{"compound": "tetragonal Hf3BC3", "space_group": "#123", "method": "BLYP", "volume [Å³/atom]": 12.4}
{"compound": "corundum-type indium sulphide", "method": "r2SCAN meta-GGA", "remark": "without LO-TO splitting", "highest zone-center phonon [cm-1]": 341, "lab value": "In2S3 (beta, I41/amd): highest zone-centre phonon 368 cm⁻¹ (300 K, Raman)"}
{"compound": "tetragonal Y2Sc2Si2N", "space_group": "#139", "method": "DFT (PBEsol)", "remark": "without LO-TO splitting", "highest zone-center phonon [cm-1]": 551}
{"compound": "cubic PtPdCu2", "space_group": "#225", "method": "DFT (PBEsol)", "remark": "without LO-TO splitting", "highest zone-center phonon [cm-1]": 222}
{"compound": "Rb2CdGeS4", "space_group": "I-4", "method": "DFT (PBEsol)", "elastic Debye temperature [K]": 161.1}
{"compound": "rhombohedral KNaPbHgCl6", "space_group": "#146", "method": "HSE06 hybrid DFT", "volume [Å³/atom]": 29.5}
{"compound": "VTaSi", "space_group": "P4/nmm", "system": "on the lattice of HfTaSi", "method": "PBEsol+SOC", "density of states within about 0.2 eV of the Fermi level [states/eV per atom]": 0.979}
{"compound": "tetragonal RbNa2BN2", "space_group": "#139", "system": "cell parameters taken from KNa2BN2", "method": "HSE06 hybrid DFT", "theoretical smallest direct gap [eV]": 3.933}
{"compound": "KTaO3", "space_group": "Pm-3m", "method": "DFT (PBEsol)", "theoretical band gap [eV]": 2.13, "lab value": "band gap 3.5 eV (perovskite, approximate)"}
{"compound": "hexagonal Zr4InB2S", "space_group": "#187", "method": "mBEEF", "remark": "doubtful: it includes the strain energy of another functional's geometry", "formation energy [eV/atom]": -0.91}
{"compound": "tetragonal MgZr2Rh", "space_group": "#99", "system": "uniaxial strain ∥ [110]: +1%", "method": "HSE06 hybrid DFT", "theoretical band gap [eV]": 0.00}
{"compound": "tetragonal Hf3Si2", "space_group": "#127", "system": "ε_biax = -0.5% in the (001) plane", "method": "DFT (PBEsol)", "lowest optical phonon at the zone centre (negative if imaginary) [cm⁻¹]": 97.43}